Simulation summary

Q: What does PBEsol give for Zn3Hg3Se5Te (#156) (remark: without LO-TO splitting)?
A: The top zone-centre optical mode is 224 cm⁻¹.

Q: What does HSE06 give for Y2SiSe (#141)?
A: The D(E) averaged from about 0.2 eV below to about 0.2 eV above E_F is 0.099 states/eV per atom.

Task: estimate the GFN1-xTB (tight binding) result for Pb5Se4Te (#12) (remark: without LO-TO splitting).
Answer: top zone-centre optical mode 179 cm⁻¹

Task: estimate the PET-OMat-S (machine-learned potential) result for RbF2 (I4/mmm) (on the lattice of CsF2) (remark: doubtful: it relaxed to a cell whose proportions differ from the given one's by over 8%; without LO-TO splitting).
Answer: top zone-centre optical mode 423 cm⁻¹

Task: estimate the PBEsol result for L12 Pt3Co.
Answer: volume 14.0 A^3/atom
As measured, it has a volume of 14.06 Å³/atom (diffraction).

Q: What does HSE06 give for ZnPdMgSr (#160)?
A: The volume is 25.1 A^3/atom.

Task: estimate the HSE06 result for Cu4PdCa (#216).
Answer: bulk modulus B 94 GPa

Task: estimate the PBEsol result for La2Cr2O3Se2 (I4/mmm) (remark: not the ground state).
Answer: net spin moment 0.76 Bohr magnetons per atom